Computed values

Within DFT (PBEsol), chalcopyrite silver gallium ditelluride is found to have a cell volume per atom of 29.8 A^3/atom. As measured, it has a volume of 29.51 Å³/atom (diffraction).

wurtzite-derived beryllium silicon nitride ((010) biaxial strain, ε = -1.5%) was studied in hybrid DFT (HSE06), where its maximum distance from Si to its first-shell neighbors equals 1.734 Å and its (010) out-of-plane strain equals 0.703 %.